DFT results

At the rVV10 level, a neutral Cl interstitial in W6PCl17 (space group Imm2, No. 44) (24 atoms/cell) shows a calculated largest E_g near the Fermi energy of 0.265 eV and a calculated ε(lowest unoccupied) − ε(highest occupied) of 0.035 eV. At the PBEsol level, the (11-20) surface of TaVCrC2 (space group R3m) (5.9 Å film) shows an average distance from each atom to its closest neighbor of 1.961 Å, a film thickness measured between the outermost atomic centers of 4.575 Å and a minimum distance between any two atoms of 1.831 Å. At the PBEsol level, TaCu2Zn3 (space group P4/mmm, No. 123) shows a bulk modulus of 151 GPa. According to r2SCAN+D3(BJ), Au2Al (space group Cmc21) has a near-Fermi-level density of states (DOS, window half-width ≈ 0.2 eV) of 0.261 states/eV per atom. According to HSE06, a (11-20) slab of SrYAu2Zn2 (space group P-3m1, No. 164) (6.8 Å thick film) (remark: doubtful) has a near-Fermi-level density of states (DOS, window half-width ≈ 0.2 eV) of 0.715 states/eV per atom. At the LDA level, Tl on the In site (site 1 of 2) in Ti2In5 (space group P4/mbm, No. 127) (substitution level 1/20) (remark: doubtful: it includes the strain energy of another functional's geometry) shows an energy of substitution of 0.5 eV. According to HISS, UAsS (space group P4/nmm, No. 129) has a near-Fermi-level density of states (DOS, window half-width ≈ 0.2 eV) of 0.285 states/eV per atom, a spin polarization near the Fermi level of 57.53 % and a maximum site-projected spin moment of 2.405 μ_B. When UAsS (P4/nmm) is measured, the ordered moment is 1.24 μB (for U, 4 K, neutron powder diffraction). At the v2-sregTM level, Fe2CuAl3 (space group P4/mmm, No. 123) shows a net magnetization of 0.0 Bohr magnetons per atom. According to r²SCAN, Hf6PtBi (space group Pm-3, No. 200) has a near-Fermi-level density of states (DOS, window half-width ≈ 0.4 eV) of 0.777 states/eV per atom. At the HSE06 level, Sc4GaGeC2 (space group P-6m2, No. 187) shows a calculated energy gap of 0.0 eV. According to HSE06, Re on the Zn site in zinc metagermanate ilmenite (substitution level 1/8) (remark: doubtful: the moment doesn't fit the electron count, so bands are partly filled on this k-mesh) has a calculated largest E_g near the Fermi energy of 2.950 eV, a calculated ε(lowest unoccupied) − ε(highest occupied) of 0.000 eV, a cell spin magnetic moment of 1.25 μ_B and a maximum site-projected spin moment of 1.156 μ_B. At the HSE06 level, a neutral Pd-on-Pt antisite defect (site 1 of 4) in Pt9Pd2Au (space group P4/mmm, No. 123) (24-atom host supercell, chemical potentials taken from the elemental phases) (remark: doubtful: it includes the strain energy of another functional's geometry) shows a formation enthalpy of -0.2 eV. At the SevenNet-l3i5 (machine-learned potential) level, Li substituting for Cd (site 1 of 5) in Cd5STe4 (space group Cm) (1 in 15) shows an energy of substitution of -0.6 eV. According to PBEsol, a neutral Au-on-Sc antisite in ScRhAu2 (space group P4/mmm) (32-atom cell) has a near-Fermi-level density of states (DOS, window half-width ≈ 0.4 eV) of 0.297 states/eV per atom. According to PBEsol, Sc on the Ti site in TiTaWAl (space group F-43m, No. 216) (substitution level 1/8) has an energy of substitution of 0.3 eV. According to PBEsol, a (001) slab of CaMnF6 (space group Fm-3m, No. 225) (12.1 Å thick film) has a surface energy per unit area of 0.3 J m-2.